Computed values

Ta-V-Sn compound TaVSn2 (space group #107), at 3 GPa by AM05 -> cell volume per atom 19.8 Å3/atom
Ti2Ag (space group I4/mmm), +2% uniaxial strain along [100] by DFT-HSE06 -> cell volume per atom 17.2 Å3/atom
NbSnS2Se2 (space group #164) by rVV10 -> cell volume per atom 23.1 Å3/atom
BeCdZn2S4 (beryllium cadmium zinc sulfide) (space group #160), +1.5% biaxial strain in the (0001) plane by MACE-MPA-0 (machine-learned potential) -> cell volume per atom 20.6 Å3/atom
HgZn2CdSSe3 (space group #8) by DFT-PBEsol -> cell volume per atom 24.3 Å3/atom
CsRbH2S2 (space group #6) by DFT-r2SCAN -> cell volume per atom 29.1 Å3/atom
orthorhombic perovskite MgGeO3 by rigid-ion Morse (force field) -> cell volume per atom 9.4 Å3/atom [expt.: MgGeO3 (C2/c): volume = 10.88 Å³/atom (293 K, diffraction)]
Hf2PtS5Se (space group #156), +1% uniaxial strain along [1-100] by PET-MAD-S 1.6+D3(BJ) (machine-learned potential) -> cell volume per atom 21.5 Å3/atom